First-principles data

When unstrained ZnTe (P63mc) is measured, the volume is 27.59 Å³/atom (diffraction). We ran LDA on hexagonal ZnTe (P63mc) (+0.8% [0001] uniaxial strain) and found that its volume per atom is 27.5 Å3/atom.
We ran PBE on Li2CaPbO4 (I-42m) and found that its volume per atom is 13.0 Å3/atom.
In experiments on ZnS (F-43m) at ambient pressure, the volume is 19.78 Å³/atom (diffraction). When zinc-blende ZnS (F-43m) (at 2.5 GPa) is calculated with PET-OMat-S (machine-learned potential), the volume per atom is 19.5 Å3/atom.
As measured, Ir (Fm-3m) has a volume of 14.15 Å³/atom (diffraction). We ran PBE on fcc Ir (Fm-3m) and found that its volume per atom is 14.5 Å3/atom.
When ZrRuNiSi2 (I-4m2) is calculated with PBEsol, the volume per atom is 14.3 Å3/atom.
We ran PET-OMAD-S (machine-learned potential) on CoAl3 (P4/mmm) and found that its volume per atom is 13.8 Å3/atom.
When AuGa2 (Fm-3m) is measured, the volume is 18.57 Å³/atom (diffraction). We ran PBEsol on fluorite-type AuGa2 and found that its volume per atom is 18.8 Å3/atom.
When Zr2CN (P-6m2) is calculated with LDA, the volume per atom is 12.1 Å3/atom.
In the lab, KAs4O6Br (P6/mmm) shows a volume of 17.91 Å³/atom (diffraction). We ran PBEsol on KAs4O6Br (P6/mmm) and found that its volume per atom is 18.0 Å3/atom.
Measurements on Mg (P63/mmc) find a volume of 23.24 Å³/atom (diffraction). We ran PW91 on alpha-Mg and found that its volume per atom is 22.9 Å3/atom.
When TiTaAg2 (P-6m2) is calculated with PBE, the volume per atom is 17.6 Å3/atom.
We ran PBE on NiCu3 (Pm-3m) and found that its volume per atom is 11.6 Å3/atom.
In the lab, Sn (I41/amd) at ambient pressure shows a volume of 27.05 Å³/atom (diffraction). We ran PET-MAD-S 1.6 (machine-learned potential) on β-Sn (I41/amd) (at 6 GPa) and found that its volume per atom is 25.0 Å3/atom.
We ran PET-MAD-S 1.6 (machine-learned potential) on K3P (Fm-3m) and found that its volume per atom is 30.6 Å3/atom.
Experiment gives HfOs (Pm-3m) a volume of 16.99 Å³/atom (diffraction). When HfOs (Pm-3m) is calculated with PET-MAD-S 1.6 (machine-learned potential), the volume per atom is 17.1 Å3/atom.
When SnB3 (R-3m) is calculated with r2SCAN, the volume per atom is 12.1 Å3/atom.